First-principles data

formula & symmetry & case & theory & V/N [Å³/atom] & experiment \\
\hline
CoMgO$_3$ & No. 63 & - & r²SCAN & 8.6 & - \\
ordered AgTe$_{0.5}$S$_{0.5}$ & No. 36 & - & r²SCAN & 24.9 & - \\
Al$_2$La$_3$Mg & No. 164 & - & r²SCAN & 28.8 & - \\
ZnFeTi(PO4)3 & R3c & - & r2SCAN+U & 12.0 & - \\
O$_{14}$P$_2$Sr$_2$Te$_2$Zn$_3$ & No. 14 & - & r2SCAN+rVV10 & 13.4 & - \\
BaBi$_2$Pd$_2$ & No. 11 & - & r²SCAN & 26.5 & - \\
CsMgF3 & Pm-3m & - & r²SCAN & 14.8 & - \\
Pd$_2$Te$_3$ & No. 166 & - & r2SCAN+rVV10 & 23.6 & - \\
ordered Sr$_{0.5}$Ca$_{0.5}$Cu & No. 51 & - & r²SCAN & 26.0 & - \\
N$_{28}$OTi$_{42}$ & No. 148 & no spin & r²SCAN & 11.0 & - \\
Fe$_2$Mn$_3$Si$_3$ & No. 193 & - & r²SCAN & 12.2 & - \\
InLa$_3$Mg$_2$Pd$_3$ & No. 40 & - & r²SCAN & 24.1 & - \\
CuSY$_2$ & No. 63 & - & r²SCAN & 21.6 & - \\
AgAlZn$_2$ & No. 166 & - & r²SCAN & 15.5 & - \\
calcium tellurate (CaTeO$_4$) & No. 60 & - & r²SCAN & 13.8 & CaTeO4 (Pna21): volume 16.87 Å³/atom (293 K, diffraction) \\
Ag$_8$Al$_7$InO$_{16}$ & No. 1 & - & r2SCANh & 13.1 & - \\